Computed values

PbZrO3 [P4mm, no. 99] by PBEsol -> calculated electronic band gap 2.14 eV
In2AsSb [P-4m2] by vdW-DF -> calculated electronic band gap 0.00 eV; vs experimental value: InAs0.50Sb0.50 (alloy, zinc blende, F-43m): band gap 0.11 eV (film, 5 K, magneto-infrared transmission)
ordered Rb0.5Li0.5TaO3 [Fm-3m, no. 225], fixed CsLiTa2O6 cell by LDA -> calculated electronic band gap 2.02 eV
MoSSe, sheet by PBE0@PBE -> calculated electronic band gap 2.94 eV
GaSc3N4 [P-43m] by AM05 -> calculated electronic band gap 1.99 eV
ordered Hf0.5Zr0.5Br1.5Cl1.5 [P31m, no. 157], at 1 GPa by PBE+D3(BJ) -> calculated electronic band gap 0.00 eV
MnGe4Se2Te3 [I4mm, no. 107] by LDA -> calculated electronic band gap 0.00 eV
ordered AlTe0.25Se0.5S0.25 [P3m1, no. 156] by HSE06 -> calculated electronic band gap 1.38 eV
CuPH4 [Cmmm, no. 65], at 4 GPa by optB86b-vdW -> calculated electronic band gap 0.00 eV
Pb2HfTiO6 [P4mm] by PBEsol0 -> calculated electronic band gap 4.42 eV
ordered MgS0.5Te0.5 [P3m1, no. 156], -1.2% biaxial strain parallel to (11-20) by GW (G₀W₀@PBE) -> calculated electronic band gap 2.69 eV
NiSi [Pmmn, no. 59], under uniaxial strain of -0.75% in the [100] direction by LDA (VWN) -> calculated electronic band gap 0.00 eV; vs experimental value: unstrained NiSi (Pnma): band gap 0 eV (metallic, no gap)
ordered Sn0.25Si0.75O2 [P3, no. 143] by r2SCAN -> calculated electronic band gap 4.08 eV
TiGeO4 [Cmmm, no. 65], fixed SnGeO4 cell by HSE03 -> calculated electronic band gap 2.11 eV
Ru3Co [Pmm2, no. 25] by BLYP -> calculated electronic band gap 0.00 eV
KScN2I2 [P4/mbm, no. 127] by PBEsol -> calculated electronic band gap 0.00 eV